First-principles data

Calculations on Nb3Ru (#123) with r²SCAN yield a density of 9.361 g/cm³, a mean distance to the nearest neighbour of 2.787 Å, a lattice constant a of 3.221 Å, a lattice constant c of 6.495 Å and a mean distance from the Nb site to its first shell of neighbours of 2.946 Å.

With r²SCAN, we obtain for Gd2Ru3Pt (#166) (remark: doubtful) a bulk modulus of 161 GPa.

Calculations on SrPb4Se4S (#71) with GAM yield a hole mass (harmonic mean over directions) of 0.251 m_e and an energy of mixing from SrPb4Se5 and SrPb4S5 in the Immm structure of 3.366 meV/atom.

With SCAN, we obtain for ordered ScTe0.5Se0.5 (#160) a volume of 22.6 Å³/atom.

Calculations on Cu3Ir (#139) with r²SCAN yield a density of states within about 0.2 eV of the Fermi level of 0.727 states/eV per atom, a mean Fermi velocity of 2.474 10⁵ m/s, a Drude plasma energy (mean over directions) of 3.237 eV, a Drude plasma energy (in the basal plane) of 3.570 eV, a Drude plasma energy (along c) of 2.437 eV and a resistivity times mean free path, ρλ (mean over directions) of 14.30 10⁻¹⁶ Ω m².

Calculations on BaS2 (#71) with MACE-MPA-0+D3(BJ) (machine-learned potential) yield a volume of 30.5 Å³/atom. Experimentally, BaS2 (C2/c) has a volume of 29.04 Å³/atom (diffraction).

Calculations on Cd4SeTe3 (Pm) (-1.5% biaxial strain in the (001) plane) with PBEsol yield a theoretical smallest direct gap of 0.409 eV.

With r²SCAN, we obtain for TiAg5 (#123) (remark: doubtful: a missing or small moment may come from starting with too little spin, or none) a resistivity times mean free path, ρλ (along c) of 14.57 10⁻¹⁶ Ω m².

With PBEsol, we obtain for B19 MoPt a volume of 14.9 Å³/atom.

With rVV10, we obtain for alpha-Bi2SeO5 (+4.5% biaxial strain parallel to (001)) a volume of 17.5 Å³/atom. In experiments on unstrained Bi2SeO5 (Aem2), the volume is 15.91 Å³/atom (293 K, diffraction).

Calculations on MgPdCuGa (#216) with PBEsol yield a volume of 14.3 Å³/atom.

Calculations on defect chalcopyrite MgGa2Se4 with WC yield a mean electron effective mass of 0.16 m_e.

Calculations on Hf2N2O (#139) with LDA yield a formation energy of -2.47 eV/atom.

With r²SCAN, we obtain for Y5SbBi4 (#71) a volume of 31.3 Å³/atom.

Calculations on TiIr (Cmmm) with PBEsol yield a density of states within about 0.2 eV of the Fermi level of 0.770 states/eV per atom, a mean Fermi velocity of 3.732 10⁵ m/s, a shear modulus (Hill average) of 80.41 GPa, a Young's modulus (Hill average) of 217.5 GPa, a Poisson's ratio (Hill average) of 0.353 and a longitudinal speed of sound in a polycrystal of 5.083 km/s.

Calculations on V3PtS3Se5 (P3m1) (on the lattice of Sn3PtS3Se5) with r2SCAN+rVV10 yield a density of states within about 0.4 eV of the Fermi level of 0.655 states/eV per atom, a spin polarisation near the Fermi level of 76.88 % and a largest spin moment on one atom of 1.603 μB.